1. Sn2Si3Ge5 (space group R3m), -1.5% uniaxial strain along [1-100]: RPBE theoretical VBM–CBM gap 0.0 eV
2. Hf5WN6 (space group P4/mmm): DFT (PBEsol) theoretical VBM–CBM gap 0.0 eV
3. ordered MgSe0.25Te0.75 (space group P3m1, trigonal): HSEsol theoretical VBM–CBM gap 2.7 eV
4. Cd3SSeTe (space group Imm2, orthorhombic): HSE06@PBE theoretical VBM–CBM gap 1.3 eV
5. ordered Mo0.5W0.5S2 (space group P-6m2, hexagonal), +1.6% biaxial strain in the (0001) plane: GW (G0W0@PBE) theoretical VBM–CBM gap 1.2 eV [experiment: unstrained Mo0.5W0.5S2 (alloy, P63/mmc): band gap = 1.4 eV (photoluminescence at ambient conditions)]
6. Mg2Cd2CaZnO6 (space group Cm, monoclinic): r2SCAN meta-GGA theoretical VBM–CBM gap 1.8 eV
7. ordered Mg0.5Zn0.5F2 (space group Cmmm, orthorhombic), -0.8% uniaxial strain along [010]: HSE06@PBE theoretical VBM–CBM gap 7.7 eV
8. CdCu3SnSiO8 (space group R3m, rhombohedral), -2% biaxial strain in the (0001) plane: HSE06 hybrid DFT theoretical VBM–CBM gap 3.0 eV
9. TiC (space group Fm-3m, cubic), on the lattice of HfC: AM05 theoretical VBM–CBM gap 0.0 eV
10. ordered Ga0.5Al0.5P0.5Sb0.5 (space group Pmm2, orthorhombic), on the lattice of GaAlAsSb: DFT (PBE) theoretical VBM–CBM gap 0.1 eV
11. cubic AlP: PBE0 theoretical VBM–CBM gap 3.1 eV [experiment: band gap = 2.5 eV]
12. Mg3PAs (space group Cmme): HSE06 hybrid DFT theoretical VBM–CBM gap 1.2 eV
13. SiO2 (space group P3121, trigonal), +3.6% biaxial strain in the (0001) plane, other dimensions held: DFT-LDA theoretical VBM–CBM gap 5.5 eV [experiment: unstrained SiO2 (quartz, P3121): band gap = 9.0 eV (approximate)]
14. beta-LiAl (space group Fd-3m), -1.5% biaxial strain in the (001) plane: DFT-LDA theoretical VBM–CBM gap 0.0 eV [experiment: unstrained LiAl (NaTl type, Fd-3m): band gap = 0 eV (metallic, no gap)]
15. Cu3CoNi2P3 (space group Amm2), -1.5% biaxial strain in the (010) plane: DFT (PBE) theoretical VBM–CBM gap 0.0 eV
16. Al2B3N5 (space group Cm, monoclinic), -4.5% biaxial strain in the (001) plane: HSE06 hybrid DFT theoretical VBM–CBM gap 3.6 eV
17. ScZnInO4 (space group R3m, rhombohedral), +2% biaxial strain in the (0001) plane, other dimensions held: DFT (PBE) theoretical VBM–CBM gap 1.6 eV
18. PbBr2 (space group Pnma, orthorhombic), +2% uniaxial strain along [100], other dimensions held: rev-vdW-DF2 theoretical VBM–CBM gap 2.4 eV
19. wolframite-type ScTaO4 (space group P2/c): HSEsol theoretical VBM–CBM gap 5.7 eV
20. Hg2Zn2S3Se (space group P3m1): HSE06 hybrid DFT theoretical VBM–CBM gap 1.2 eV
21. InGa2N3 (space group I-4m2): HSE06@PBE theoretical VBM–CBM gap 1.8 eV
22. Na2Si2O5 (space group Ccc2), +1% biaxial strain in the (001) plane, other dimensions held: HSE06@PBE theoretical VBM–CBM gap 6.2 eV
23. BaPbZr2O6 (space group Pmm2, orthorhombic): HSE06 hybrid DFT theoretical VBM–CBM gap 4.9 eV
24. ZnPbS2 (space group P-6m2, hexagonal): DFT (PBE) theoretical VBM–CBM gap 0.4 eV